Calculated properties

| crystal | space group | system | theory | remark | result | experimental value |
|---|---|---|---|---|---|---|
| CuSrP(11-20) | P-6m2, no. 187 | 10.1 Å film | HISS+SOC | - | computed energy gap 1.0 eV | - |
| GeSe2 | Fdd2, no. 43 | - | r²SCAN | - | computed energy gap 1.7 eV | GeSe2 (amorphous): optical gap = 2.2 eV (optical absorption) |
| Co3Fe4 | - | (001) film, about 10 Å thick ({100} on the underlying cubic axes), with Cr for the outermost Fe | PBEsol | - | ⟨dNN⟩ 2.434 angstrom; out-of-plane distance between the outermost atoms 8.528 angstrom; substituent–host nearest-neighbor distance in the film 2.453 angstrom | - |
| InTi4N2S | P-6m2, no. 187 | neutral vacancy on the Ti sublattice (site 2 of 2), 32-atom cell, from the pure elements | AM05 | doubtful: it includes the strain energy of another functional's geometry | defect formation energy 3.2 eV | - |
| Ni5Mn(10-10) | P-62m, no. 189 | 7.4 Å film | PBEsol+DMFT | - | largest long-lived d-shell local moment in the paramagnetic state 3.598 Bohr magnetons; maximum instantaneous local moment of a d shell 3.739 Bohr magnetons | - |
| SrRh2As2 | P21/c | La substituting for Sr, 1 in 8 | LDA | - | density of electronic states g(E) within roughly 0.4 eV on either side of the Fermi level 0.476 states/eV per atom | - |
| Ni2ZrSi2 | I4/mmm, no. 139 | Ni-site Fe, 1 in 10 | r2SCAN+rVV10 | - | density of electronic states g(E) within roughly 0.4 eV on either side of the Fermi level 0.562 states/eV per atom | - |
| TaMoS4 | R3m | Fe substituting for Ta, 1 in 4 | r2SCAN+D3(BJ) | - | length of lattice vector a 3.212 angstrom; unit-cell edge length c 36.43 angstrom; avg. dopant–NN distance (6 neighbors) 2.330 angstrom; ΔV/V (per-atom volumes) -2.248 % | - |
| ordered Cd0.6Zn0.4Se0.4Te0.6 | R3m, no. 160 | - | PBEsol | - | Debye temperature from elastic constants 192.3 K | - |
| V2Ta2N3 | Fmmm, no. 69 | - | BEEF-vdW | doubtful: it includes the strain energy of another functional's geometry | ΔE_mix vs. I4/mmm V4N3 and I4/mmm Ta4N3 17.92 meV atom⁻¹ | - |
| SnGaAg2Ba(100) | P4/nmm, no. 129 | 11.8 Å film | r2SCAN+SOC | - | E_vac − EF 3.6 eV | - |
| WTa2Se4Te2 | P3m1, no. 156 | Te-site S (site 1 of 2), 1 in 8 | r2SCAN+rVV10 | - | length of lattice vector a 3.465 angstrom; unit-cell edge length c 20.67 angstrom; avg. dopant–NN distance (3 neighbors) 2.409 angstrom; ΔV/V (per-atom volumes) -0.805 % | - |
| ordered Y3Sc0.5In0.5N4 | P2/m, no. 10 | neutral Sc interstitial, 32-atom cell | r²SCAN | doubtful: the result may have an error that comes from the set-up or the analysis | largest atomic shift in the host crystal 2.031 angstrom | - |
| Ga-III | - | - | PET-OMat-S (machine-learned potential) | doubtful: it relaxed to a cell whose proportions differ from the given one's by over 8% | atomic volume 19 A^3/atom | Ga (Cmcm): volume = 18.68 Å³/atom (257 K, diffraction) |
| LaNi2GeSb | P4/nmm | (110) surface, 4.3 Å film | PBEsol | - | E_vac − EF 4.1 eV | - |
| ordered CdS0.2Te0.8 | Cm, no. 8 | Te-site P (site 2 of 4), 1 in 12 | r²SCAN | - | length of lattice vector a 7.761 angstrom; lattice constant b 4.505 angstrom; unit-cell edge length c 18.71 angstrom; avg. dopant–NN distance (4 neighbors) 2.500 angstrom; ΔV/V (per-atom volumes) -2.355 % | - |
| MoWSnS6 | - | neutral Sn on the S site (next to 2 Mo and 1 W) in a sheet, 27-atom cell, from the pure elements | r²SCAN | doubtful | defect formation energy 2.3 eV | - |
| SnPdSe4 | C2/m, no. 12 | neutral vacancy on the Se sublattice (next to 1 Pd and 2 Sn), 36-atom cell, from the pure elements | HSE06+D3(BJ) | doubtful: it includes the strain energy of another functional's geometry | defect formation energy 1.6 eV | - |
| AlInBP3(100) | Pmn21, no. 31 | 11.1 Å film | LDA | - | CBM depth below vacuum 4.4 eV | - |
| IrV7 | I4/mmm, no. 139 | neutral vacancy on the Ir sublattice, 32-atom cell | HSE06 | - | density of electronic states g(E) within roughly 0.4 eV on either side of the Fermi level 0.816 states/eV per atom | - |
| ordered Ta0.25Nb0.75Zn | I4mm, no. 107 | - | HSE06 | - | atomic volume 17 A^3/atom | - |
| InRuO4(001) | P2/c, no. 13 | 7.8 Å film | HSEsol | not the ground state; doubtful: it includes the strain energy of another functional's geometry | surface energy 1.5 J/m2 | - |
| Nb3AgO8 | Cm, no. 8 | O-site P (site 7 of 8), 1 in 24 | HSE06 | doubtful: it includes the strain energy of another functional's geometry | substitution energy E_sub 6.2 eV | - |
| CdThNAs | R-3m, no. 166 | - | r²SCAN | - | length of lattice vector a 4.192 angstrom; unit-cell edge length c 33.01 angstrom | - |